Simulation summary

crystal & space group & system & method & remark & result & experiment \\
\hline
CsGaP & Immm & Ge substituting for P, 1 in 10 & r²SCAN & - & density of states within about 0.4 eV of the Fermi level 0.238 states/eV per atom & - \\
Zr5TaN6 & Pm & - & HSEsol & - & density of states within about 0.4 eV of the Fermi level 0.248 states/eV per atom & - \\
Ni2In-type MnCoGe & - & - & r²SCAN+rVV10 & - & density of states within about 0.4 eV of the Fermi level 0.468 states/eV per atom; spin polarisation near the Fermi level -7.99 %; largest spin moment on one atom 3.654 μB & ordered moment 2.4 μB (hexagonal Ni2In-type, for Mn, NMR) \\
Ti$_{4}$FeCoIn$_{2}$ & P$\bar{1}$ & - & vdW-DF-C09 & - & density of states within about 0.4 eV of the Fermi level 0.874 states/eV per atom & - \\
YSc$_{4}$Pd$_{5}$ & P4/mmm & Pt substituting for Pd (site 2 of 3), 1 out of 20 & GGA-PBEsol & - & density of states within about 0.4 eV of the Fermi level 0.682 states/eV per atom & - \\
SrMg$_{6}$Ag$_{2}$ & P4/mmm & K substituting for Sr, 1 out of 4 & OFR2 & - & density of states within about 0.4 eV of the Fermi level 0.404 states/eV per atom & - \\
Mg$_{3}$Rh$_{3}$Bi & R$\bar{3}$m & Au substituting for Bi, 1 out of 4 & TM & - & density of states within about 0.4 eV of the Fermi level 0.272 states/eV per atom & - \\
Fe$_{7}$Co$_{2}$PtNi$_{4}$ & P2/m & - & GGA-PBEsol & doubtful: it relaxed to a cell whose proportions differ from the given one's by over 8% & density of states within about 0.4 eV of the Fermi level 1.067 states/eV per atom; spin polarisation near the Fermi level -21.71 %; largest spin moment on one atom 2.643 μB & - \\